At the rev-vdW-DF2 level, Ta2Se8ICl (P1) (on the lattice of Ta2Te8ICl) shows an average nearest-neighbour interatomic distance of 2.593 Å and an average distance from the Se site to the atoms in its nearest-neighbour shell of 2.663 Å.

At the MACE-MPA-0 (machine-learned potential) level, TiO2 (Fd-3m) shows a compression modulus of 80 GPa. In the lab, TiO2 (tetragonal) shows a bulk modulus of 210.6 GPa (single crystal, 293 K, Reuss value from single-crystal elastic constants).

According to r2SCAN, Sn4Hg2S3Te3 (Pm, no. 6) (at 3 GPa) has a cell volume per atom of 28.0 Å³ per atom.

At the r2SCAN level, ZrAl3-type Pd3In (I4/mmm) (+1% uniaxial strain along [001]) shows a cell volume per atom of 16.1 Å³ per atom.

At the HSE06+D3 level, InSH (Pm, no. 6) shows a distance from sulfur to the closest atom in its first coordination shell of 2.515 Å and a first-shell S bond distance (max.) of 2.515 Å.

According to rigid-ion Morse (force field), ZrSiO4 (I41/amd) has a cell volume per atom of 10.9 Å³ per atom. Experiment gives it a volume of 10.93 Å³/atom (diffraction).

At the HSE06 level, ZrGeO4 (I41/a) (+6.75% shear strain between [100] and [001]) shows a computed min. direct gap of 5.887 eV, an E(ε) − E(0) of 12.08 meV/atom and a tangential stress of 5.440 GPa.

At the SCAN+rVV10 level, rutile-type PdF2 (P42/mnm) (started as rutile) shows a cell volume per atom of 13.2 Å³ per atom. As measured, it has a volume of 13.87 Å³/atom (diffraction).

At the LDA (VWN) level, LaAu2Si2 (P4/nmm, no. 129) shows a density of states N(E) averaged over approximately E_F ± 0.2 eV of 0.299 states/eV per atom.

At the rSCAN level, Ag3Sn2Sb (P4/mmm, no. 123) (remark: doubtful: it includes the strain energy of another functional's geometry) shows a ΔE_f of 0.18 eV/atom.

At the PET-OMat-S (machine-learned potential) level, Ag3Cu4 (I4/mmm, no. 139) shows a second-order elastic constant C44 of 53.03 GPa, a ν (Hill average) of 0.387, a polycrystalline longitudinal sound velocity of 3.929 km/s, a transverse wave speed c_T in a polycrystalline solid of 1.690 km/s and a Debye temperature from elastic wave velocities of 233.8 K.

At the r2SCAN+D3(BJ) level, S2As2O9 (P21/c, no. 14) (at 2 GPa) (remark: doubtful: the result may have an error that comes from the set-up or the analysis) shows an electron effective mass m* of 1.69 m0.